First-principles data

[DFT-r2SCAN] Sn2Ge3Si7 (space group Cm), As substituting for Ge (next to 2 Ge and 2 Si), 1 in 9: a = 13.27 Å, length of lattice vector b = 4.029 Å, unit-cell parameter c = 11.40 Å, average distance from the dopant site to its 4 nearest neighbors = 2.481 Å, relative change in volume per atom = 0.143 %
[DFT-r2SCAN] InGaAlP3 (space group P2_1), Hg on the In site, substituted fraction x = 1/8: a = 3.925 Å, length of lattice vector b = 6.529 Å, unit-cell parameter c = 10.48 Å, average distance from the dopant site to its 4 nearest neighbors = 2.542 Å, relative change in volume per atom = -0.229 %
[DFT-HSE06] ZnGeO3 (space group Pnma): a = 5.071 Å, length of lattice vector b = 7.306 Å, unit-cell parameter c = 4.990 Å, theoretical density = 6.682 g/cm^3, average nearest-neighbor distance ⟨d_NN⟩ = 1.912 Å, minimum distance between any two atoms = 1.870 Å
[DFT-PBEsol] Ir3Si, (101) film, about 11 Å thick: a = 5.221 Å, length of lattice vector b = 9.531 Å, average nearest-neighbor distance ⟨d_NN⟩ = 2.434 Å, thickness excluding van der Waals radii = 9.023 Å
[DFT-r2SCAN] rhombohedral perovskite BiAlO3: a = 5.369 Å, unit-cell parameter c = 13.32 Å [measured: a = 5.375, c = 13.393 Å (trigonal)]
[DFT-r2SCAN] Ga2AsSb (space group P2_1): a = 4.045 Å, length of lattice vector b = 7.494 Å, unit-cell parameter c = 5.843 Å, theoretical density = 6.636 g/cm^3, average nearest-neighbor distance ⟨d_NN⟩ = 2.658 Å, β angle of the conventional unit cell = 108.3 °
[DFT-r2SCAN] ScTi2Al4 (space group I4/mmm), W on the Ti site, substituted fraction x = 1/8: a = 6.719 Å, unit-cell parameter c = 5.356 Å, average distance from the dopant site to its 10 nearest neighbors = 2.721 Å, relative change in volume per atom = -0.931 %
[DFT-r2SCAN] AgBiCr2O8 (space group I-4): a = 5.070 Å, unit-cell parameter c = 11.62 Å [measured: a = 5.106, c = 11.909 Å (diffraction)]
[DFT-r2SCAN] Pd2In (space group Pnma), Au substituting for Pd (site 1 of 2), 1 in 16: a = 5.657 Å, length of lattice vector b = 4.249 Å, unit-cell parameter c = 8.310 Å, average distance from the dopant site to its 12 nearest neighbors = 2.895 Å, relative change in volume per atom = 0.741 %
[r2SCAN+rVV10] orthorhombic CuGeO3 (space group Pmma), Nb on the Ge site, substituted fraction x = 1/6 (remark: not the ground state): a = 7.891 Å, length of lattice vector b = 3.006 Å, unit-cell parameter c = 4.930 Å, average distance from the dopant site to its 4 nearest neighbors = 1.862 Å, relative change in volume per atom = 0.392 %
[DFT-r2SCAN] skutterudite LaPt4Ge12: a = 8.659 Å [measured: a = 8.623 Å (filled skutterudite)]
[DFT-PBEsol] Sr3Au2Sn (space group P4/mmm): a = 3.788 Å, unit-cell parameter c = 11.75 Å, theoretical density = 7.637 g/cm^3, average nearest-neighbor distance ⟨d_NN⟩ = 3.293 Å, minimum distance between any two atoms = 3.266 Å
[DFT-r2SCAN] In2Si2P3Br3, nanosheet: a = 6.827 Å, thickness excluding van der Waals radii = 3.999 Å
[DFT-r2SCAN] MnCo2Ge (space group Fm-3m), As substituting for Co, 6.25% As: a = 5.744 Å, average distance from the dopant site to its 8 nearest neighbors = 2.587 Å, relative change in volume per atom = 3.136 %
[DFT-HSE06] pyrochlore La2Sn2O7, Te on the Sn site, substituted fraction x = 1/8: a = 10.74 Å, average distance from the dopant site to its 6 nearest neighbors = 2.165 Å, relative change in volume per atom = 1.056 %
[r2SCAN+rVV10] Ge8S3Se3Te2 (space group Cm), Al substituting for Ge (site 2 of 6), 1 in 16: a = 9.188 Å, length of lattice vector b = 7.641 Å, unit-cell parameter c = 10.88 Å, average distance from the dopant site to its 3 nearest neighbors = 2.586 Å, relative change in volume per atom = -0.797 %
[DFT-r2SCAN] Y5ScN6 (space group C2/m), P substituting for N (site 2 of 2), 1 in 24: a = 5.968 Å, length of lattice vector b = 10.34 Å, unit-cell parameter c = 5.968 Å, average distance from the dopant site to its 6 nearest neighbors = 2.593 Å, relative change in volume per atom = 2.322 %
[DFT-PBEsol] PuCu2Si2 (space group I4/mmm) (remark: not the ground state): a = 3.941 Å, unit-cell parameter c = 9.870 Å, theoretical density = 9.258 g/cm^3, average nearest-neighbor distance ⟨d_NN⟩ = 2.484 Å, minimum distance between any two atoms = 2.338 Å
[DFT-r2SCAN] Hf2Ti5N7 (space group R-3m), P on the N site (site 4 of 4), 4.76% P doping: a = 3.092 Å, unit-cell parameter c = 52.79 Å, average distance from the dopant site to its 6 nearest neighbors = 2.362 Å, relative change in volume per atom = 2.919 %
[DFT-r2SCAN] CsRbAu2 (space group Fm-3m), Sr on the Cs site, substituted fraction x = 1/8: a = 8.324 Å, average distance from the dopant site to its 8 nearest neighbors = 3.194 Å, relative change in volume per atom = -2.284 %
[DFT-r2SCAN] NaCrF6 (space group Fm-3m), Sr substituting for Na, 1 in 4: a = 8.270 Å, average distance from the dopant site to its 6 nearest neighbors = 2.334 Å, relative change in volume per atom = 7.885 %
[DFT-r2SCAN] chalcopyrite AgAlS2 (space group I-42d), Bi substituting for S, 1 in 16: a = 5.774 Å, unit-cell parameter c = 10.47 Å, average distance from the dopant site to its 4 nearest neighbors = 2.746 Å, relative change in volume per atom = 2.763 %
[DFT-r2SCAN] InGa3P2As2 (space group P3m1): a = 3.997 Å, unit-cell parameter c = 13.21 Å
[DFT-PBEsol] InGeBr3 (space group P-1): a = 7.141 Å, length of lattice vector b = 7.141 Å, unit-cell parameter c = 8.467 Å
[DFT-r2SCAN] Co2Zr3Si4 (space group C2/m), Hf substituting for Zr (13-fold site), 1 in 9: a = 9.934 Å, length of lattice vector b = 3.867 Å, unit-cell parameter c = 7.496 Å, average distance from the dopant site to its 13 nearest neighbors = 2.851 Å, relative change in volume per atom = -0.329 %
[DFT-r2SCAN] Ga2Se2Te (space group I4_1md), Br on the Se site, substituted fraction x = 1/16: a = 7.356 Å, unit-cell parameter c = 10.84 Å, average distance from the dopant site to its 3 nearest neighbors = 2.664 Å, relative change in volume per atom = 0.486 %
[DFT-r2SCAN] Y3Co3In (space group Cmcm), Cd substituting for In, 1 in 6: a = 4.312 Å, length of lattice vector b = 10.09 Å, unit-cell parameter c = 13.05 Å, average distance from the dopant site to its 4 nearest neighbors = 2.746 Å, relative change in volume per atom = -0.251 %
[rVV10] Nb3WS8 (space group Cm), Ta on the Nb site (site 2 of 3), substituted fraction x = 1/9: a = 5.770 Å, length of lattice vector b = 3.332 Å, unit-cell parameter c = 24.51 Å, average distance from the dopant site to its 6 nearest neighbors = 2.488 Å, relative change in volume per atom = 0.014 %
[DFT-PBEsol] InGa2AlP4 (space group Pmm2): a = 3.921 Å, length of lattice vector b = 3.926 Å, unit-cell parameter c = 11.14 Å
[DFT-r2SCAN] LiNbO3-type ZnSnO3, vanadium on the Sn site, substituted fraction x = 1/8: a = 5.253 Å, unit-cell parameter c = 13.97 Å, average distance from the dopant site to its 6 nearest neighbors = 1.974 Å, relative change in volume per atom = -1.509 %
[r2SCAN+D3(BJ)] γ-InSe (space group R3m): a = 4.023 Å, unit-cell parameter c = 25.30 Å [measured: a = 4.001 Å (γ, single crystal)]
[DFT-r2SCAN] AgCd2GaS4 (space group I-42m), Al on the Cd site, substituted fraction x = 1/8: a = 5.813 Å, unit-cell parameter c = 11.03 Å, average distance from the dopant site to its 4 nearest neighbors = 2.293 Å, relative change in volume per atom = -0.545 %